{"compound": "SrRhZnAl₂", "space_group": "I4mm", "method": "PET-OMat-S (machine-learned potential)", "cell volume per atom [Å³ per atom]": 20.4}
{"compound": "As2O3", "space_group": "R3m", "observed": "As2O3 (P21/c): volume 16.56 Å³/atom (diffraction)", "method": "HSE06+D3", "cell volume per atom [Å³ per atom]": 18.5}
{"compound": "VWO₅", "space_group": "Amm2", "system": "lattice fixed to that of RuWO₅", "method": "optB88-vdW", "DOS near EF (about ±0.2 eV) [states/eV per atom]": 0.395, "spin polarization ratio near the Fermi energy [%]": 88.51, "maximum spin magnetic moment on a single atom [Bohr magnetons]": 0.865}
{"compound": "SiAsS", "space_group": "P-1", "system": "+1.2% strain applied along the [100] axis", "method": "PET-MAD-S 1.6+D3(BJ) (machine-learned potential)", "E_strained − E_unstrained [meV per atom]": 0.291, "applied uniaxial stress (σ > 0 for tension) [GPa]": 0.347}
{"compound": "Ta5Ru", "space_group": "C2/m", "method": "PBEsol", "remark": "without LO-TO splitting", "top zone-centre optical mode [cm^-1]": 205}
{"compound": "Rb₂LiAlF₆", "space_group": "P-3m1", "system": "-1% isotropic strain within the (11-20) plane", "method": "HSE06", "lattice parameter a [Å]": 5.918, "unit cell dimension c [Å]": 4.904, "density [g/cm3]": 3.535, "average distance from each atom to its closest neighbor [Å]": 2.059, "minimum distance from Rb to its nearest neighbors [Å]": 2.973, "first-shell Rb bond distance (max.) [Å]": 3.675}
{"compound": "MoNiAl2", "space_group": "Fm-3m", "method": "HSE03", "lowest ω_opt(Γ) (< 0 if imaginary) [cm^-1]": 194.4}
{"compound": "Ti₂IrAl₅", "space_group": "C222", "method": "PBEsol", "lowest ω_opt(Γ) (< 0 if imaginary) [cm^-1]": 96.76, "electron-phonon coupling constant λ": 0.562, "electronic mean free path at T = 300 K [nm]": 3.603}